Calculated properties

Compound  Symmetry  experimental value  Theory  Result
monoclinic Y3VO5(OH)3  P21/m  -  r2SCAN+U  elastic shear modulus 58.1 GPa; E 151 GPa; Poisson's ratio ν 0.30; calculated density 4.59 g/cc; bulk modulus of elasticity 123 GPa; A_U 0.46
orthorhombic SrNiPtAl5  Imm2  -  DFT-r2SCAN  reflectivity at 450 nm 54 %; reflectivity at 550 nm 51 %; reflectivity at 633 nm 54 %; reflectivity at 650 nm 55 %
orthorhombic CaYMn2O6  Pmn21  -  r2SCAN+U  DOS(E_F) 0.15 per eV per atom
C14H34N4O4  P-1  -  r2SCAN+rVV10  energy separation ΔE to the next valence band 0.04 eV
monoclinic La2Y3Si4  P21/c  -  DFT-r2SCAN  worst-axis ρ_0λ 49.2 ×10⁻¹⁶ Ω m²; spin polarization of the current 34 %
orthorhombic Mg2AgIn3  Pmm2  -  DFT-r2SCAN  optical absorption per unit volume of a small spherical particle in water between 400 and 700 nm 7.4 μm²/μm³; optical absorption per unit volume of a small spherical particle in water between 700 and 1350 nm 1.6 μm²/μm³
orthorhombic PMW (Pb2MgWO6)  Pnma  volume = 12.90 Å³/atom (diffraction)  DFT-r2SCAN  V/N 13 Å^3/atom
orthorhombic Y4PdGa3  Pmm2  -  DFT-r2SCAN  average atomic basin volume of yttrium from Bader analysis 17.6 Å³; average atomic basin volume of palladium from Bader analysis 31.0 Å³; average atomic basin volume of gallium from Bader analysis 29.0 Å³
tetragonal Ca5Au2Zn  I4/mcm  -  DFT-r2SCAN  V/N 29 Å^3/atom
orthorhombic ScAuGa  Pnma  -  DFT-r2SCAN  enthalpy of formation -0.8 eV per atom
tetragonal Sr2MgAu3In4  P-4m2  -  DFT-r2SCAN  unscreened plasma energy of the conduction electrons 5.52 eV; lowest principal unscreened plasma frequency 4.93 eV; lowest volume plasmon energy E_p 10.79 eV; −ε_1/ε_2 at 633 nm 0.67; solar-weighted absorptance of an optically thick sample 33 %; visible transmittance T_vis at a film thickness of 10 nm 39 %
monoclinic K3TlIn2Cl6  C2/m  -  r2SCAN+rVV10  electron effective mass along b 0.45 m_e; effective electron mass at 23° to the [101] direction 0.46 m_e; effective electron mass at 19° to the [10−1] direction 0.66 m_e
NbWMo  C2/m  -  DFT-r2SCAN  V/N 16 Å^3/atom
CaZnGa  P-6m2  -  DFT-r2SCAN  enthalpy of formation -0.5 eV per atom
orthorhombic SrAg2InAl  Imm2  -  DFT-r2SCAN  4d-projected electron count per Ag site in the occupied bands 9.8; occupied Ag 4d band center relative to the Fermi level -5.14 eV; 5s-projected electron count per In site in the occupied bands 1.3; occupied In 5s band center relative to the Fermi level -5.75 eV; 5p-projected electron count per In site in the occupied bands 2.7; occupied In 5p band center relative to the Fermi level -2.49 eV
orthorhombic MgGa2  Cmmm  -  DFT-r2SCAN  width of the hyperbolic frequency range 0.00 eV; mean imaginary dielectric constant ε₂ due to interband transitions at wavelengths of 800 to 2500 nm 82